First-principles data

Re3Rh5 intermetallic in Pmm2 by MACE-MPA-0 (machine-learned potential) -> volume 14 Å³/atom
Mo2S2SeTe in P3m1, uniaxial strain ∥ [0001]: +2% by PBE+D3(BJ) -> volume 20 Å³/atom
Pb3CdSn2S6 (lead cadmium tin sulfide) in Cmmm, (100) biaxial strain, ε = -1.5% by MACE-MPA-0 (machine-learned potential) -> volume 25 Å³/atom
ZrSiO4 in Cmmm, at 6 GPa by GGA-PBE -> volume 10 Å³/atom; vs experimental value: ZrSiO4 (I41/amd) at ambient pressure: volume 10.97 Å³/atom (diffraction)
Lu2TaNbO8 (lutetium tantalum niobium oxide) in P2, uniaxial strain ∥ [100]: -2.25% by GGA-PBE -> volume 13 Å³/atom
Mn2HfSnO6 (manganese hafnium tin oxide) in R3 by LDA+U -> volume 12 Å³/atom
BaCaTi2O6 (barium calcium titanium oxide) in Pmm2 by GGA-PBEsol -> volume 12 Å³/atom
α-cristobalite SiO2 in P41212 by rigid-ion Morse (force field) -> volume 13 Å³/atom; vs experimental value: volume 14.27 Å³/atom (296 K, diffraction)